DFT results

rSCAN gives cubic HfO2 [Fm-3m] a mean electron mass of 0.86 electron masses. GFN1-xTB (tight binding) predicts that Sn [P6₃/mmc, No. 194] has a volume of 34.5 Å³ per atom. Experiment gives Sn (I41/amd) a volume of 27.06 Å³/atom (298 K, diffraction). PBE predicts that SnGeSiO₆ [P2, No. 3] has a mean electron mass of 0.49 electron masses. PBEsol predicts that NbWCo₄ [F-43m, No. 216] (-2.25% strain along [110], no Poisson relaxation) has a mean distance to the nearest neighbour of 2.420 Å, a shortest distance from Co to its first shell of neighbours of 2.268 Å and a longest distance from Co to its first shell of neighbours of 2.332 Å.